Simulation summary

Formula  Symmetry  Case  Functional  Remark  Result  measured
Ti₃Pt₂NiGe₃  P3m1, No. 156  -  PBEsol  -  hole conductivity effective mass (directional harmonic mean) 0.828 m₀; Hill shear modulus 69.45 GPa; Young's modulus (Voigt–Reuss–Hill average) 182.5 GPa; elastic tensor component C11 262.1 GPa; elastic tensor component C12 118.3 GPa  -
D019 Ni₃In(0001) slab  -  8.3 Å film  HSE06  -  calculated bandgap 0.00 eV  bulk Ni3In (P63/mmc): band gap = 0 eV (a metal, no gap)
Sc₃In₂Se₆  C2/m, No. 12  -  SevenNet-0 (machine-learned potential)  -  volume per atom 26.9 Å3/atom  -
Sc4InC2S  P-6m2  -  PET-OMat-S (machine-learned potential)  -  elastic tensor component C44 42.15 GPa; νH 0.230; isotropic aggregate VP 6.259 km/s; S-wave velocity of the polycrystalline material 3.704 km/s; Debye temperature from elastic constants 473.0 K  -
Y₂ScInN  P4/mmm, No. 123  -  HSE06  -  calculated bandgap 0.00 eV  -
TiRu₃O₈  P2/m, No. 10  -  PBEsol  -  DOS within ~0.4 eV of EF 0.652 states/eV per atom  -
Hf₃Zn₂In  P4/mmm, No. 123  -  r2SCAN  -  elastic tensor component C33 146.1 GPa; elastic tensor component C44 77.19 GPa; νH 0.314; isotropic aggregate VP 3.929 km/s; S-wave velocity of the polycrystalline material 2.046 km/s; Debye temperature from elastic constants 255.8 K  -
Ta₃W₂Mo(010) slab  Cmmm, No. 65  13.6 Å film  PBEsol  -  DOS within ~0.2 eV of EF 0.811 states/eV per atom  -
ordered SnS₀.₅Se₁.₅  R3̄m, No. 166  free-standing 2D crystal, 1 layer  LDA  -  VBM depth below vacuum 6.18 eV  -
beta-MoSi2  P6222  Sn substituting for Si, 16.7% Sn  PBEsol+DMFT  -  maximum dynamically screened moment of a d shell in the paramagnetic state 0.059 Bohr magnetons; maximum instantaneous local moment of a d shell 1.694 Bohr magnetons  -
CrRu₅  Cm, No. 8  -  r²SCAN+rVV10  -  DOS within ~0.4 eV of EF 0.865 states/eV per atom  -
LaNi₂Ga(101̄0) slab  P6₃/mmc, No. 194  14.4 Å film  HSEsol  -  work function φ 3.35 eV  -
Y₃IrNi₂Al₃  P31m, No. 157  -  r2SCAN  -  DOS within ~0.4 eV of EF 0.729 states/eV per atom  -
ScNbO₄  Pnc2, No. 30  Ta incorporated on the Nb sublattice (Ta_Nb), 1 in 8  vdW-DF-cx  doubtful: it includes the strain energy of another functional's geometry  substitution energy E_sub -0.51 eV  -
Ge10Si5C  Pm  Al substituting for Ge (site 3 of 10), 1 in 20  PET-OMat-S (machine-learned potential)  -  substitution energy E_sub -0.06 eV  -
Sc₃HfCu₂  P4mm, No. 99  -  SevenNet-l3i5 (machine-learned potential)  -  E_form -0.18 eV per atom  -